1. Ag₄Al (Immm), P = 10 GPa: PET-OMAD-S (machine-learned potential) volume per atom 15 Å^3/atom
2. TaMnIrAl (F-43m), +0.75% uniaxial strain along [111]: optPBE-vdW volume per atom 14 Å^3/atom
3. NaAlTe₂ (I4/mcm): r²SCAN ΔH_f -0.8 eV/atom
4. Ti₂PdNiZn₂In₂ (P4̄m2): HISS bulk elastic modulus 136 GPa
5. ordered Cd₀.₈Zn₀.₂Se₀.₂Te₀.₈ (R3m): Stillinger-Weber (force field) (remark: without LO-TO splitting) highest phonon wavenumber at q = 0 (without LO–TO splitting) 264 cm-1
6. orthorhombic perovskite BaPbO₃: vdW-DF-cx volume per atom 16 Å^3/atom [lab value: volume = 15.44 Å³/atom (diffraction)]
7. β-TiCu₃, -2% [010] uniaxial strain: EAM (force field) strain energy 0.357 meV/atom, uniaxial stress σ (positive in tension) -0.635 GPa
8. infinite-layer BaCuO₂: GGA-PBEsol (remark: without LO-TO splitting) highest phonon wavenumber at q = 0 (without LO–TO splitting) 442 cm-1
9. Pb₂MgSnTe₄ (P2/m): HSE theoretical lowest direct band-gap energy E_dir 0.709 eV, directionally averaged hole effective mass (harmonic mean) 0.071 m_e
10. Zr₃N (R3̄c): LDA (remark: doubtful: it includes the strain energy of another functional's geometry) ΔH_f -1.2 eV/atom
11. LaAgSi (I4̄m2): GGA-PBEsol density of states within about 0.2 eV of the Fermi energy 0.748 states/eV per atom, Drude ħω_p (rms average over x, y and z) 2.797 eV, intraband plasma frequency ω_p (E ∥ ab) 3.156 eV, c-axis Drude plasma frequency 1.885 eV, directionally averaged resistivity–mean free path product 20.30 10⁻¹⁶ Ω m², basal-plane resistivity scaling figure of merit (ρ_0λ) 15.77 10⁻¹⁶ Ω m²
12. RbKCl2 (Fm-3m): r²SCAN ΔH_f -2.2 eV/atom
13. LaAgGa₂Al (Imm2): HSE density of states within about 0.2 eV of the Fermi energy 0.222 states/eV per atom
14. SrCaSn₃O₈ (Cm): GGA-PBEsol (remark: without LO-TO splitting) highest phonon wavenumber at q = 0 (without LO–TO splitting) 603 cm-1
15. Mg₂V₂O₇ (C2/m): r²SCAN (remark: without LO-TO splitting) highest phonon wavenumber at q = 0 (without LO–TO splitting) 932 cm-1
16. BaS3 (Aea2), +2.4% uniaxial strain along [010]: LDA volume per atom 26 Å^3/atom [lab value: unstrained BaS3 (P21212): volume = 24.16 Å³/atom (diffraction)]
17. CaZn₂GaSi (I4mm), at the lattice parameters of SrZn₂GaSi: PET-OMat-S (machine-learned potential) lowest zone-centre optic mode frequency (negative when imaginary) 65.97 cm-1
18. Pb₄HgS₃Se₂ (I4mm): HSE ΔH_f -0.5 eV/atom
19. 4H-Ag (P6₃/mmc), -1.2% [112̄0] uniaxial strain: HISS lowest zone-centre optic mode frequency (negative when imaginary) 42.67 cm-1
20. Na2PtI2Br4 (P-1): LDA electron effective mass m* 1.29 m_e
21. NaCdI₃ (C2/m): rVV10 density ρ 4.674 g/cm3, ⟨d_NN⟩ 2.988 Å, lattice constant b 4.508 Å, average distance from the Na site to its 4 nearest neighbors 3.147 Å
22. NbPtGe (P6₃mc): r²SCAN ρλ product along [001] 11.96 10⁻¹⁶ Ω m²
23. rhombohedral LaAlO3 (R-3c): PET-MAD-S 1.6 (machine-learned potential) Tr(κ_L)/3 at 300 K 11.93 W/mK, κ_L perpendicular to c at 300 K 11.24 W/mK, lattice thermal conductivity in the c direction at 300 K 13.30 W/mK, κ_l,avg (300 K, no isotope scattering) 11.94 W/mK [lab value: thermal conductivity = 11.5 W/(m K) (295 K, dc heated bar), thermal conductivity = 9 W/(m K) (295 K), thermal conductivity = 0.32 W/(cm K) (single crystal, substrate at superconducting YBCO bolometer operating temperature)]
24. ordered Hf₄GaSi₀.₅Ge₀.₅ (P422): BEEF-vdW volume per atom 19 Å^3/atom
25. ordered Ge₀.₅Si₃.₅C (R3m), -3% (0001) biaxial strain, out-of-plane dimension fixed: GGA-PBEsol (remark: without LO-TO splitting) highest phonon wavenumber at q = 0 (without LO–TO splitting) 773 cm-1
26. TiWVC3 (P3m1), +0.5% biaxial strain in the (10-10) plane: GGA-PBEsol density of states within about 0.2 eV of the Fermi energy 0.470 states/eV per atom, strain energy 0.999 meV/atom, mean in-plane stress σ_∥ (positive = tensile) 3.276 GPa
27. ordered Cs₀.₅Rb₀.₅AuO₂ (Amm2): optPBE-vdW (remark: without LO-TO splitting) highest phonon wavenumber at q = 0 (without LO–TO splitting) 561 cm-1
28. IrRhAl₄ (C2/m): LDA (remark: doubtful: it includes the strain energy of another functional's geometry) ΔH_f -0.8 eV/atom
29. CdSiAsP (I2₁2₁2₁): GGA-PBEsol volume per atom 22 Å^3/atom
30. Zn₃BiI₃ (Pm): r²SCAN volume per atom 36 Å^3/atom
31. NbCoMo4 (Cmm2), +1.6% biaxial strain in the (001) plane: SCAN density of states within about 0.2 eV of the Fermi energy 0.729 states/eV per atom
32. TiIr (Cmmm), (001) biaxial strain, ε = +0.75%: GAM volume per atom 15 Å^3/atom [lab value: unstrained TiIr (P4/mmm): volume = 14.74 Å³/atom (diffraction)]